First-principles data

Calculations on YSO [Cmce] with SevenNet-l3i5 (machine-learned potential) yield a volume of 16.9 Å³/atom.
Calculations on Hf2CrN [R-3m] with HSE03 yield a volume of 16.4 Å³/atom.
With r2SCAN meta-GGA, we obtain for HgIn₄P₄S [R3m] a volume of 25.8 Å³/atom.
Calculations on ZrZnIn [P6₃/mmc] with HISS yield a volume of 19.4 Å³/atom.
Calculations on Mg2Pb3S3Se2 [R-3m] with r2SCAN meta-GGA yield a volume of 24.1 Å³/atom.
Calculations on V₅Au [Cmmm] with r2SCAN meta-GGA yield a volume of 13.8 Å³/atom.
In the lab, MgS (Fm-3m) shows a volume of 17.61 Å³/atom (diffraction). With r2SCAN meta-GGA, we obtain for zinc blende magnesium sulphide a volume of 22.7 Å³/atom.
Measurements on SnO2 (P42/mnm) find a volume of 11.92 Å³/atom (diffraction). With N12, we obtain for pyrite-type stannic oxide [Pa3̄] a volume of 11.0 Å³/atom.
With HSE06 hybrid DFT, we obtain for Ca₂IrInN [P4/mmm] a volume of 20.0 Å³/atom.
With HISS, we obtain for Ga₅N₂As₃ [R3m] a volume of 17.6 Å³/atom.
With r2SCAN+D3(BJ), we obtain for HgAsP [Cm] a volume of 24.7 Å³/atom.
Experiment gives unstrained ZrN (Fm-3m) a volume of 11.99 Å³/atom (diffraction). With r2SCAN meta-GGA, we obtain for rock salt zirconium mononitride [Fm3̄m] (+2.4% uniaxial strain along [001]) a volume of 12.2 Å³/atom.
With GGA-PBEsol, we obtain for B3 beryllium selenide a volume of 17.0 Å³/atom.
With r2SCAN meta-GGA, we obtain for KAgZrF6 [P312] (at 5 GPa) a volume of 15.6 Å³/atom.
Calculations on Zr2TaVN4 [P3m1] with MACE-MPA-0 (machine-learned potential) yield a volume of 10.9 Å³/atom.
When CdGa2Se4 (I-4) is measured, the volume is 25.28 Å³/atom (diffraction). With GGA-PBEsol, we obtain for CdGa2Se4 [P-42m] a volume of 25.3 Å³/atom.